Calculated properties

CaZn4S5 (I-4m2) by HISS → calculated bandgap 3.62 eV
CrTiSi2C4 (P3m1) by HSE06 hybrid DFT → lowest optical phonon frequency at Γ (imaginary shown as negative) 87.13 cm^-1
Yb4AgPt3Sb4 (P-43m) by optB86b-vdW (remark: doubtful: it includes the strain energy of another functional's geometry) → ΔH_f -0.90 eV per atom
InSb, -1.2% uniaxial strain along [001] by HSE06 hybrid DFT → calculated minimum direct energy gap 0.262 eV [observed: unstrained InSb (cubic, F-43m): band gap 0.18 eV (300 K)]
GaAlTe2 (P-6m2) by DFT-LDA → VRH shear modulus G 17.20 GPa, aggregate Young's modulus Y (VRH) 42.56 GPa, second-order elastic constant C11 76.96 GPa, second-order elastic constant C12 21.91 GPa, second-order elastic constant C13 11.18 GPa
Ca2NI (P63/mmc), at 1 GPa by LAK → calculated bandgap 2.87 eV
Sr4PBiO (I4mm) by r2SCAN meta-GGA → lowest optical phonon frequency at Γ (imaginary shown as negative) 57.85 cm^-1
Cu2TiP2 (P-3m1) by r2SCAN meta-GGA → calculated bandgap 0.00 eV
W4C3 (R3m) by r2SCAN meta-GGA → volume per atom 11.2 A^3/atom
Ag (Fm-3m), +3% biaxial strain in the (111) plane, other dimensions held by DFT-LDA → calculated bandgap 0.00 eV [observed: unstrained Ag (Fm-3m): band gap 0 eV (a metal, no gap)]
AgLaY (Cmcm) by r2SCAN meta-GGA → DOS within ~0.2 eV of E_F 0.985 states/eV per atom
AgCdGaSe3 (Cm) by DFT-LDA → volume per atom 25.1 A^3/atom